Computed values

PET-OMat-S (machine-learned potential) run on ZrV2Te4 (C2/m) (remark: not the ground state) finished: V/N = 26 A^3/atom
r2SCAN+D3(BJ) run on triclinic C₈H₆N₂O₂S₄ (P1̄, no. 2) finished: V/N = 12 A^3/atom; vs measured: volume 12.81 Å³/atom (298 K, diffraction)
MACE-MPA-0 (machine-learned potential) run on tetragonal Ga₅Pd₄Co (P4/mmm, no. 123) finished: V/N = 14 A^3/atom
GGA-PBEsol run on tetragonal Al₇Ni₃Pt₂Co₂ (P4/mmm, no. 123), ε_biax = +2% in the (001) plane finished: V/N = 12 A^3/atom
GGA-PBEsol run on InFeIr2 (P4/mmm), P4/mmm order with 67% unlike pairs finished: V/N = 15 A^3/atom
vdW-DF run on NaLiZnO2 (P3m1), -3.6% uniaxial strain along [0001] finished: V/N = 11 A^3/atom
PET-OMAD-S (machine-learned potential) run on monoclinic nickel diselenide (C2/m, no. 12), ε_biax = +1.2% in the (001) plane finished: V/N = 17 A^3/atom; vs measured: unstrained NiSe2 (Pa-3): volume 17.65 Å³/atom (diffraction)
HSE run on tetragonal dimolybdenum boride (I4/mcm, no. 140) finished: V/N = 12 A^3/atom; vs measured: volume 12.15 Å³/atom (diffraction)
r2SCAN+D3(BJ) run on HfClI3 (P63mc) (remark: doubtful: two programs disagree under rev-vdW-DF2) finished: V/N = 45 A^3/atom
HSE run on monoclinic Bi₂AuCuTe₆ (Cm, no. 8), uniaxial strain ε = +0.8% along [001] finished: V/N = 34 A^3/atom
rVV10 run on Be2Sn2P3Bi (C2) finished: V/N = 23 A^3/atom
r²SCAN run on Zr2FeAl3 (P63/mmc) (remark: not the ground state; doubtful) finished: V/N = 17 A^3/atom
HSE run on IrPt5 (C2/m), at 12 GPa finished: V/N = 14 A^3/atom
rigid-ion Morse (force field) run on tetragonal calcium titanium trioxide, uniaxial strain ε = +0.8% along [100] finished: V/N = 11 A^3/atom; vs measured: unstrained CaTiO3 (I4/mcm): volume 11.76 Å³/atom (298 K, diffraction)
HSE run on trigonal CdYCsCl₆ (P312, no. 149) finished: V/N = 36 A^3/atom
OFR2 run on trigonal ordered In₀.₅Ga₀.₅P₀.₂₅Sb₀.₇₅ (P3m1, no. 156), at 4 GPa finished: V/N = 27 A^3/atom
r2SCAN+D3(BJ) run on monoclinic C₁₀H₁₀F₄N₂Zn (P2₁/c, no. 14) finished: V/N = 9 A^3/atom
GGA-PBEsol run on Ga4AlAs3Sb2 (Imm2), at 1 GPa finished: V/N = 25 A^3/atom
PET-MAD-S 1.6 (machine-learned potential) run on Ga3Al5As8 (Cm), Cm order with 58% unlike pairs finished: V/N = 23 A^3/atom
PET-MAD-S 1.6 (machine-learned potential) run on Ti2Pt3 (Cmcm), +1.6% uniaxial strain along [001] finished: V/N = 16 A^3/atom
r2SCAN+D3(BJ) run on monoclinic BiAs₇S₁₂ (Pm, no. 6), ε_biax = -0.8% in the (010) plane finished: V/N = 22 A^3/atom
r²SCAN run on tetragonal ordered SnS₀.₂₅Se₀.₅Te₀.₂₅ (P4mm, no. 99) finished: V/N = 28 A^3/atom
SevenNet-0 (machine-learned potential) run on orthorhombic MgNa₂IBr₃ (Immm, no. 71), at 1.5 GPa finished: V/N = 31 A^3/atom
GGA-PBEsol run on hexagonal SnPbAg₂O₄ (P6̄m2, no. 187), at 3 GPa finished: V/N = 16 A^3/atom